Calculated properties

GaTe, atomically thin sheet, -1% equibiaxial in-plane strain | rSCAN | computed lowest direct bandgap 2.604 eV
ordered W0.5Mo0.5O3 in Pmm2, +1.5% equibiaxial strain in (010), other strain components zero | DFT (LDA) (remark: doubtful: the gap is so narrow that the bands may be crossed or inverted) | computed lowest direct bandgap 0.699 eV
ScZnAlO4 in R3m, -1% biaxial strain in the (0001) plane | DFT-PBEsol | computed lowest direct bandgap 3.187 eV
K2BiSbS4 in C2/m, on the lattice of Tl2BiSbS4 | MS2 | computed lowest direct bandgap 1.643 eV
InScAlN3 in P3m1 | WC | computed lowest direct bandgap 2.152 eV
ordered InP0.5As0.5 in R3m, +2.4% equibiaxial strain in (0001), other strain components zero | r2SCAN+rVV10 (remark: doubtful: the gap is so narrow that the bands may be crossed or inverted) | computed lowest direct bandgap 0.082 eV
B1 AgI | GW (G₀W₀@PBE) | computed lowest direct bandgap 3.754 eV [measured: AgI (P63mc): band gap = 2.8 eV]
2H-CSi in P6_3mc, uniaxial [1-100] strain of -1.2% | HSE06@PBE | computed lowest direct bandgap 5.073 eV [measured: unstrained CSi (3C, F-43m): smallest direct gap = 6.0 eV (298 K)]
Hf2N4Si in Pm | B3LYP | computed lowest direct bandgap 3.930 eV
B4N3P in Imm2 | PBEsol+D3(BJ) | computed lowest direct bandgap 1.102 eV
CaMgRb2F6 in Fm-3m, +1% uniaxial strain along [001] | HSE06@PBE | computed lowest direct bandgap 8.876 eV
K3SbTe4 in R3c, uniaxial [11-20] strain of -2.4% | RPBE | computed lowest direct bandgap 0.440 eV
B1 SeSr | GW (G₀W₀@LDA) | computed lowest direct bandgap 3.923 eV [measured: smallest direct gap = 4.47 eV (NaCl structure, 2 K, at X)]
KNaO6Ta2 in P4/mmm | PW91 | computed lowest direct bandgap 2.384 eV
GeO8Sn2Zn2 in C2/m | PBE0@PBE | computed lowest direct bandgap 3.875 eV
ordered Hg0.5Zn0.5S in P3m1 | PBE0 | computed lowest direct bandgap 2.189 eV